compound, space group, case, theory, remark, result, experimental value
Ag₂CdSe₄, I4₁/a, at 2 GPa, r²SCAN, doubtful: the cell's symmetry or starting geometry may have kept it from a lower structure, atomic volume 22.3 Å³/atom, -
Fr₂SnCl₄, I4/mmm, -, r²SCAN, -, density 4.286 g/cm^3; average nearest-neighbour interatomic distance 3.004 Å; a-axis length 5.560 Å; lattice constant c 17.71 Å; mean distance between the tin site and the 6 closest atoms 2.795 Å, -
Na₂CdSnS₄, I4̄, +2.25% shear strain between [110] and [001], HSE, -, calculated lowest direct band-gap energy E_dir 3.004 eV, -
RuCoNiAl₃, P4mm, -1% biaxial strain in the (001) plane, GGA-PBEsol, -, density of states N(E) averaged over approximately EF ± 0.2 eV 0.394 states/eV per atom; ħω_p (directional average) 4.075 eV; ab-plane unscreened plasma frequency 4.354 eV; direction-averaged ρλ 15.65 10⁻¹⁶ Ω m²; (ρλ)_ab 13.29 10⁻¹⁶ Ω m²; ρλ along the c-axis 24.24 10⁻¹⁶ Ω m², -
Mg₅ZnTe₆, P3̄1m, +2% uniaxial strain along [0001], SG4, -, "strain energy Es 2.371 meV atom⁻¹; σ (uniaxial, tension positive) 1.384 GPa", -
InTe, R3̄m, -, r2SCAN+D3(BJ), doubtful, static dielectric constant 10.7, -
ZrNiSi₂, P4mm, -, HSE, -, density of states N(E) averaged over approximately EF ± 0.4 eV 0.271 states/eV per atom; highest Γ-point phonon frequency of the simulation cell 355.0 cm⁻¹, -
SrPb₄S₅, Immm, -, r²SCAN, -, atomic volume 26.9 Å³/atom, -
Ni₂AuZn₃, P4/mmm, on the lattice of Ni2AuCu3, r²SCAN, -, min. optical phonon freq. at Γ (imag. as negative) 91.99 cm⁻¹, -
Cu₂CdSnSTe₃, Cm, at 0.5 GPa, MACE-MPA-0 (machine-learned potential), -, min. optical phonon freq. at Γ (imag. as negative) 44.67 cm⁻¹, -
Mg2La2Li2Si3Ge, C2, -, HISS, -, density of states N(E) averaged over approximately EF ± 0.2 eV 0.320 states/eV per atom, -
Ti₂Ta₄N₃, Cm, -, mBEEF, -, density of states N(E) averaged over approximately EF ± 0.2 eV 0.308 states/eV per atom, -
NaCdAsO4, I-4, -, r2SCAN+D4, -, formation energy from the elements -1.55 eV atom⁻¹, -
MgCdZn3O5, R3m, -, GGA-PBEsol, -, atomic volume 12.6 Å³/atom, -
Mo₃S₅Te, Cm, -, HSE06+D3(BJ), -, calculated bandgap 1.03 eV, -
ScCuMnGe₂, I4̄m2, -, GGA-PBEsol, -, min. optical phonon freq. at Γ (imag. as negative) 113.9 cm⁻¹, -
ZnGa₂SiAs₄, I4̄2m, "+2% biaxial strain in the (100) plane, other dimensions held", HSE, -, calculated lowest direct band-gap energy E_dir 1.281 eV; strain energy Es 9.030 meV atom⁻¹; half-trace of the in-plane stress tensor (compression negative) 3.100 GPa, -
HfVGa, Imma, -, PET-MAD-S 1.6 (machine-learned potential), without LO-TO splitting, highest optical phonon frequency at Γ 304 cm⁻¹, -
MgScIrRh, F4̄3m, -, r²SCAN, -, atomic volume 15.6 Å³/atom, -
wurtzite GaN, P63mc, +1.2% uniaxial strain along [1-100], GGA-PBEsol, -, "min. optical phonon freq. at Γ (imag. as negative) 137.7 cm⁻¹; isotropic average of the lattice thermal conductivity tensor at room temperature 207.5 W/(m·K); phonon thermal conductivity perpendicular to the c-axis at room temperature 207.9 W/(m·K); lattice thermal conductivity in the c direction at room temperature 206.5 W/(m·K); isotopically pure lattice thermal conductivity κ_pure at room temperature, averaged over x, y and z 280.6 W/(m·K)", "GaN (P63mc): thermal conductivity 2 W/(cm K) (single crystal, 1e+18 carriers per cm³, in the basal plane, 298 K, n-type, laser flash), thermal conductivity 2 W/(cm K) (single crystal, 1e+18 carriers per cm³, along c, 298 K, n-type, laser flash); unstrained GaN (P63mc): thermal conductivity 210 W/(m K) (300 K)"
Zn₂AlBiO₆, R3, -, RS-DDH+SOC, -, calculated lowest direct band-gap energy E_dir 2.980 eV, -
GaAl₂N₃, Imm2, -1% biaxial strain in the (001) plane, DD-r2SCANH, -, calculated bandgap 5.22 eV, "GaAl2N3 (alloy, P63mc): band gap 4.87 eV (film, optical transmittance and reflectance)"
Mo2SiGe3, Cm, -, r²SCAN, doubtful, bulk resistivity at room temperature 22.5 μΩ·cm, -
Cd₃SnTe₄, I4̄2m, -, GGA-PBEsol, -, harmonic average of the effective mass of holes over crystal directions 0.586 m0, -